DFT results

Formula  Space group  System  Functional  Remark  Result  experiment
1T-platinum diselenide  P-3m1  -  PBE+D3(BJ)  -  N(EF) 0.255 states/eV per atom; mean carrier speed at the Fermi energy 4.039 10⁵ m/s  -
B2NP  R3m  -  DFT (r2SCAN)  without LO-TO splitting  highest-frequency Γ mode without LO–TO splitting 987 cm^-1  -
HfSn2GeO8  Cmm2  -3% uniaxial strain along [100]  MACE-MPA-0 (machine-learned potential)  -  E_strained − E_unstrained 10.50 meV atom⁻¹; uniaxial normal stress (compression negative) -9.580 GPa  -
Hf2TiC3  P-3m1  -  DFT-PBE  -  unit-cell edge length a 3.225 Å; cell length c 7.864 Å; density 10.33 g/cm^3; avg. NN distance rNN 2.265 Å; minimum first-shell coordination distance d_min of Ti 2.229 Å; d_max from Ti to its first coordination shell 2.229 Å  -
SnSSe  P-3m1  +1.5% biaxial strain in the (0001) plane, other dimensions held  DFT (LDA)  -  directional harmonic mean hole mass ⟨1/mh*⟩⁻¹ 0.635 mₑ  -
gallium(II) sulfide  -  isolated sheet  CHGNet 0.3.0 (machine-learned potential)  without LO-TO splitting  highest-frequency Γ mode without LO–TO splitting 262 cm^-1  -
PbRu3O8  C2/m  -1% uniaxial strain along [001]  DFT-PBE  -  cell volume per atom 11.9 Å³/atom  -
Ba4HfSnO8  C2/m  -  DFT (LDA)  doubtful  directional harmonic mean hole mass ⟨1/mh*⟩⁻¹ 1.605 mₑ  -
TaSbO5  Amm2  -  DFT (r2SCAN)  doubtful: it includes the strain energy of another functional's geometry  ΔHf -2.26 eV atom⁻¹  -
TiNbO4  Cmmm  -  DFT (LDA)  -  ΔHf -3.37 eV atom⁻¹  -
NaMnP  P4/nmm  -  DFT-PBEsol  -  DOS within ~0.2 eV of EF 0.525 states/eV per atom; DOS spin polarization near EF -35.40 %; maximum local spin moment 1.302 Bohr magnetons  ordered moment 3.63 μB (for Mn, at 15 K, by neutron diffraction)
AsNbO4  Cmmm  -  DFT-PBEsol  -  cell volume per atom 11.9 Å³/atom  -
ordered AlSe0.5S0.5  -  isolated sheet, +6% in-plane biaxial strain  revPBE  -  EA 3.77 eV  -
iron palladium  Pm-3m  -  revTPSS  not the ground state  cell volume per atom 13.6 Å³/atom  -
ScGaAl2N4  P-42m  P = 10 GPa  hybrid DFT (HSE06)  -  computed Eg 4.42 eV  -
fluorite-type SiO2  Fm-3m  -  DFT-PBEsol  -  cell volume per atom 7.9 Å³/atom  SiO2 (P3121): volume 12.58 Å³/atom (diffraction)
In  I4/mmm  -  DFT-PBEsol  -  frequency of the highest optical mode at Γ in the computed cell 95.31 cm^-1  -
LiBr  P63/mmc  -  PET-OMAD-S (machine-learned potential)  -  cell volume per atom 19.7 Å³/atom  LiBr (Fm-3m): volume 20.81 Å³/atom (diffraction)
wurtzite InN  P63mc  -4.5% biaxial strain in the (10-10) plane  DFT (r2SCAN)  -  cell volume per atom 14.9 Å³/atom  unstrained InN (P63mc): volume 15.39 Å³/atom (diffraction)
ZnHg5S6  Pm  -  PBE+D3(BJ)  -  ΔHf -0.43 eV atom⁻¹  -
SrScSn2Si2  Amm2  -1.5% equibiaxial strain in (001)  PET-OMat-S (machine-learned potential)  -  E_strained − E_unstrained 3.369 meV atom⁻¹; average in-plane stress (σxx + σyy)/2 (tensile > 0) -1.499 GPa  -
HfSi  P63/mmc  started as NiAs type  DFT-PBEsol  doubtful: it includes the strain energy of another functional's geometry  ΔE (vs. Cmmm phase) 32.57 meV atom⁻¹  -
fluorite-type Al2Cu  -  -2% equibiaxial strain in (001)  EAM (force field)  without LO-TO splitting  highest-frequency Γ mode without LO–TO splitting 351 cm^-1  -
delafossite LuAgO2  -  uniaxially strained by +1.5% along [11-20]  DFT-PBEsol  -  cell length c 18.44 Å; density 8.414 g/cm^3; avg. NN distance rNN 2.085 Å; minimum first-shell coordination distance d_min of Lu 2.219 Å; d_max from Lu to its first coordination shell 2.231 Å; mean strain normal to the load axis -0.342 %  unstrained LuAgO2 (R-3m): a = 3.409, c = 18.588 Å (powder XRD)